When CuAgNiGa in F-43m, cubic is calculated with GGA-PBEsol, the calculated band gap is 0.0 eV.
We ran r²SCAN on Rb3TaNb2O9 in Cm, monoclinic and found that its calculated band gap is 2.6 eV.
We ran r²SCAN on FePtNi in P3m1, trigonal (-1.5% (0001) biaxial strain) and found that its calculated band gap is 0.0 eV.
We ran GGA-PBE on Sc2GeSiO7 in Cm and found that its calculated band gap is 4.5 eV.
When K2ZnO2 in Immm, orthorhombic is calculated with GGA-PBEsol, the calculated band gap is 0.5 eV.
In experiments on AlN (P63mc), the band gap is 6.28 eV. When AlN (aluminum nitride) is calculated with GW (G0W0 from PBE), the calculated band gap is 5.6 eV.
Measurements on Cd0.25Zn0.75Se (alloy, F-43m) find a band gap of 2.46 eV (film, 15 K, photoluminescence). When ordered Cd0.25Zn0.75Se in P-43m, cubic is calculated with HSE06@PBE, the calculated band gap is 2.0 eV.
We ran DFT-LDA on LiBPbO4 in I-4, tetragonal and found that its calculated band gap is 1.2 eV.
When vacancy-ordered double perovskite potassium hexabromoplatinate(IV) is calculated with GW (G0W0 from PBEsol), the calculated band gap is 3.1 eV.
When Mg2PI in P3m1 is calculated with GW (G0W0 from PBE), the calculated band gap is 3.0 eV.
When CuGeSb2Te5 in P3m1, trigonal (uniaxial strain ∥ [1-100]: -0.5%) is calculated with vdW-DF-C09, the calculated band gap is 0.0 eV.
When ordered Ge0.75Si0.25O2 in C2/m, monoclinic (uniaxial strain ∥ [100]: +1.5%) is calculated with HSE06@PBE, the calculated band gap is 4.1 eV.
When perovskite cesium cadmium fluoride ([001]–[110] shear strain: +2.4%) is calculated with HSE06@PBE, the calculated band gap is 5.2 eV.
We ran revPBE on LiVF4 in I41md and found that its calculated band gap is 0.0 eV.
We ran HSE on Zn2SSe in P3m1 and found that its calculated band gap is 2.7 eV.
We ran r²SCAN0 on BiSbTe3 in R3m and found that its calculated band gap is 0.9 eV.